Computed values

## Ba2Pb2Ti3O10 in Fmm2
HSE results
computed minimum vertical gap between the valence and conduction bands: 3.69 eV

## TaMoC2 in R-3m
r2SCAN+rVV10 results
cell volume per atom: 10.7 Å3/atom

## Ca5Pd2Si in I4/mcm
r²SCAN results
maximum local moment m_max: 0.06 μB
spontaneous magnetization: 0.03 T
spin polarization ratio at the Fermi energy (absolute value): 19 %

## Mg3V5B12 in P-6m2
r²SCAN results
density: 4.09 g/cc
energy above the convex hull of competing phases: 32 meV atom⁻¹
cohesive energy per atom: 5.73 eV atom⁻¹
total DOS at the Fermi energy: 0.35 per eV per atom

## GeI2 in Pmmn
r2SCAN+D4 results
net magnetic moment μ: 0.00 Bohr magnetons per atom

## LiGaSe2 in Pna21
HSE results
computed minimum vertical gap between the valence and conduction bands: 3.26 eV
measured: band gap 3.34 eV (single crystal, 298 K)

## Te5O12F6(0001) surface in P-3
HSE06, with the vacuum from r2SCAN+rVV10 results
HSE06 ionisation potential (IP): 10.89 eV
electron affinity χ of the lowest-energy surface calculated with HSE06: 7.25 eV

## Na-doped (10^18.3 cm⁻³) SnSe alloyed with 30% SnS and grown at 300 °C with an anion share of 1
r2SCAN results
remark: an upper limit
base-10 logarithm of the compensating charge per cubic centimeter: 12

## zircon-type ScAsO4 in I41/amd
r²SCAN results
stabilisation energy of the self-trapped hole relative to the delocalised hole: 0.51 eV
self-trapped hole (STH) level above E_v: 1.63 eV

## PbCdSnF6 in Cmcm
r2SCAN+rVV10 results
net magnetic moment μ: 0.00 Bohr magnetons per atom

## Ge_(1−x)Si_x (x = 50%) doped with 10^20 cm⁻³ Ga and grown at 650 °C
r2SCAN results
decimal logarithm of the hole number density per cubic centimetre: 20.00
log₁₀(solubility/cm⁻³): 20.42
dopant supersaturation: -0.194 eV

## AuOF in P2_12_12_1
r2SCAN+D4 results
ΔE_f: -0.57 eV atom⁻¹

## K2NiAs2 in Cmcm
HSE results
computed minimum vertical gap between the valence and conduction bands: 1.41 eV

## Ca(aminopyrazine)[Pt(CN)4]
The DFT code (rVV10) results
SO2 binding strength: 71.9 kJ/mol
N2O binding strength: 40.3 kJ/mol
density: 1.49 g/cc
maximum free sphere diameter D_f: 4.2 Å

## Mg2Pd3Ga2Sn2 in P3m1
DFT-LDA results
density: 7.29 g/cc
total DOS at the Fermi energy: 0.41 per eV per atom

## Sr5La7Cu12O36 in C2, neutral O-site vacancy (V_O)
r²SCAN results
vacancy-induced change in total magnetic moment: 0.00 μB

## Li2PdCl6 in C2/m
HSE results
computed minimum vertical gap between the valence and conduction bands: 2.22 eV

## Cs3Ir2Br9 in P-3m1
HSE results
computed band gap: 1.82 eV

## AlSb/In2PAs heterostructure with a cation-first interface and +0.9% strain in In2PAs
LDA results
remark: positive if it keeps its carrier in the second material
valence-band offset ΔE_v: -0.339 eV
conduction-band discontinuity ΔE_C: 1.34 eV

## TiCoCuSn(110) surface in F-43m
r²SCAN results
surface energy γ: 1.50 J/m²

## RbIF4 in I4/mcm
HSE results
computed band gap: 4.54 eV

## Li2CdSnSe4 in Pmn2_1
r2SCAN+rVV10 results
net magnetic moment μ: 0.00 Bohr magnetons per atom

## Cs2Pt5GaP2 in I4/mmm, no spin
r2SCAN+rVV10 results
ΔE_f: -0.60 eV atom⁻¹

## ZrCl2F2 in I4/mmm
r2SCAN+rVV10 results
cell volume per atom: 24.2 Å3/atom

## ZrGeSb in I4/mmm
r2SCAN+rVV10 results
density: 7.54 g/cc
energy above the convex hull of competing phases: 35 meV atom⁻¹
cohesive energy per atom: 4.93 eV atom⁻¹
total DOS at the Fermi energy: 0.38 per eV per atom

## Rb3MgH5 in I4/mcm
r²SCAN results
cell volume per atom: 21.2 Å3/atom
measured: Rb3MgH5 (P4/ncc): volume 22.23 Å³/atom (diffraction)

## Y2Ni2O7 in Fd-3m
r²SCAN results
cell volume per atom: 10.7 Å3/atom

## GaInAs2/GaAs heterostructure with a cation-first interface and +0% strain in GaAs
GGA-PBEsol results
unsigned barrier strain: 3.63 %

## CdAlCl4 in P-1
DD-RSH-CAM results
computed E_g (DD-RSH-CAM): 5.26 eV

## MgZnO2 in Pmmn
HSE results
computed minimum vertical gap between the valence and conduction bands: 4.78 eV
measured: MgZnO2 (alloy, P63mc): band gap 4.5 eV (film)

## GaAlS3 in C2/m
HSE06+D3 results
net magnetic moment μ: 0.00 Bohr magnetons per atom

## La2ScMgSb2(001) surface in P-4m2
r2SCAN+rVV10 results
E_vac − E_F: 2.69 eV